DFT results

- ordered Si<sub>2.5</sub>Ge<sub>0.5</sub>C<sub>2</sub> [R3m, rhombohedral], at 5 GPa: PBEsol volume 11.9 Å³/atom
- HgCd<sub>2</sub>S<sub>2</sub>Se [P3m1, trigonal]: PBEsol volume 26.0 Å³/atom
- ScBN<sub>2</sub> [P3m1, trigonal]: MACE-MPA-0 (machine-learned potential) volume 10.0 Å³/atom
- PbHCl [P6<sub>3</sub>/mmc, hexagonal]: PBE volume 20.7 Å³/atom
- sodium indate [R-3m, rhombohedral], at 20 GPa: PBEsol volume 10.7 Å³/atom
- gallium selenide [Fm-3m, cubic]: PBE+D3(BJ) volume 20.2 Å³/atom; vs experiment: GaSe (P63/mmc): volume 24.24 Å³/atom (diffraction)
- 2H-SiC [P63mc], -1% biaxial strain in the (0001) plane: PBEsol volume 10.2 Å³/atom; vs experiment: unstrained SiC (P63mc): volume 10.34 Å³/atom (diffraction)
- Si<sub>3</sub>C [Pmn2<sub>1</sub>, orthorhombic]: PET-OMAD-S (machine-learned potential) volume 14.6 Å³/atom
- Ag<sub>3</sub>Sn<sub>4</sub> [Amm2, orthorhombic]: PBE volume 23.6 Å³/atom
- FeCoPt<sub>6</sub> [P4mm, tetragonal]: SevenNet-l3i5 (machine-learned potential) volume 14.6 Å³/atom
- ordered Ir<sub>2</sub>Si<sub>0.5</sub>Ge<sub>0.5</sub> [P-6m2, hexagonal]: PBEsol volume 13.9 Å³/atom
- ordered GaTe<sub>0.5</sub>Se<sub>0.5</sub> [R3m, rhombohedral]: PBE+D3(BJ) volume 27.3 Å³/atom
- GeTiO<sub>4</sub> [P-3m1, trigonal], P-3m1 order with 25% unlike pairs: LDA+U volume 22.6 Å³/atom
- HfZr<sub>2</sub>SiO<sub>8</sub> [P-4m2, tetragonal]: MACE-MPA-0+D3(BJ) (machine-learned potential) volume 10.9 Å³/atom
- GaAl<sub>2</sub>As<sub>3</sub> [P3m1, trigonal]: GFN1-xTB (tight binding) volume 22.4 Å³/atom
- alpha-tin monosulfide: rev-vdW-DF2 volume 24.6 Å³/atom; vs experiment: volume 24.19 Å³/atom (diffraction)
- Mg3SbBi [P3m1], -0.8% biaxial strain in the (0001) plane: r2SCAN volume 26.7 Å³/atom
- BaSrZr2O6 [P4/mmm], -4.5% biaxial strain in the (001) plane: LDA volume 13.0 Å³/atom
- Ta<sub>3</sub>Ni<sub>2</sub>Al<sub>4</sub> [C222, orthorhombic]: LDA volume 14.7 Å³/atom
- ordered Ga<sub>0.5</sub>Al<sub>0.5</sub>As [C222, orthorhombic], -1.5% biaxial strain in the (010) plane: PBE volume 23.4 Å³/atom
- D022 VAl3 [I4/mmm]: MACE-MPA-0 (machine-learned potential) volume 14.2 Å³/atom
- HfZrSn<sub>2</sub>S<sub>8</sub> [P3m1, trigonal], +1.6% biaxial strain in the (0001) plane: PBE+D3(BJ) volume 22.8 Å³/atom
- α-Ti [P63/mmc]: PBEsol volume 16.7 Å³/atom; vs experiment: volume 17.66 Å³/atom (diffraction)
- ZrSeTe [P-6m2]: PBE+D3(BJ) volume 26.7 Å³/atom
- antiperovskite Lu<sub>3</sub>InN [Pm-3m, cubic]: r2SCAN volume 20.4 Å³/atom; vs experiment: volume 20.39 Å³/atom (diffraction)
- L21 Ni<sub>2</sub>MnGe: CHGNet 0.3.0 (machine-learned potential) volume 12.1 Å³/atom
- FeCo<sub>2</sub>CSn [P4/mmm, tetragonal]: SevenNet-0 (machine-learned potential) volume 11.5 Å³/atom
- CuAu-ordered InGaP2 [P-4m2]: PBEsol volume 22.6 Å³/atom
- SnBeS<sub>2</sub> [P4mm, tetragonal]: vdW-DF-cx volume 19.6 Å³/atom
- ThAu [Cmcm, orthorhombic], -3% biaxial strain in the (001) plane: PBEsol volume 24.5 Å³/atom
- indium nitride [F-43m, cubic]: PBE volume 16.1 Å³/atom; vs experiment: InN (P63mc): volume 15.39 Å³/atom (diffraction)
- TaNb<sub>3</sub>C<sub>2</sub>N<sub>2</sub> [Pmm2, orthorhombic]: PET-OMAD-S (machine-learned potential) volume 11.0 Å³/atom